First-principles data

PtLiZn [#107] by DFT-r2SCAN => product of resistivity and electron mean free path in the ab plane 12.51 10⁻¹⁶ Ω m², product of resistivity and electron mean free path along the c direction 9.715 10⁻¹⁶ Ω m²
In3PtSn8 [Pm-3m] by MS1 => E_f -0.06 eV/atom
Fe3Co2 [#69] by SOGGA => total magnetic moment per atom 2.20 μB/atom
RuAl3 [#63] by PBEsol+DMFT => largest screened d-shell local moment in the paramagnetic phase 0.045 Bohr magnetons, maximum equal-time d-shell moment 1.362 Bohr magnetons, quasi-particle mass in units of the bare band mass 1.057
HgCd3STe3 [R3m] by PET-OMAD-S+D3(BJ) (machine-learned potential) => E_f -0.28 eV/atom
Ca3SbBr3 [#221] by DD-r2SCANH => computed bandgap energy 3.07 eV
VNb3C2N2 [#123] by DFT-PBEsol => V/N 10.3 Å³/atom
B-V2O5 by DFT-PBEsol => computed bandgap energy 1.32 eV [lab value: V2O5 (Pmmn): band gap 2.2 eV]
AgAl4Si [#123] by DFT-r2SCAN => V/N 18.2 Å³/atom
Pt2CuZn [Pmmm] by DFT-PBEsol => electron-phonon resistivity at 300 K 4.0 μΩ-cm
Ta2O5 [#12], pressure: 6 GPa by DFT-HSE06 => computed direct gap Eg,dir 3.629 eV [lab value: Ta2O5 (Amm2) at ambient pressure: band gap 4.0 eV (powder, diffuse reflectance)]
TiRuSi2 [#31] by DFT-r2SCAN => density of states within about 0.2 eV of the Fermi energy 0.566 states/eV per atom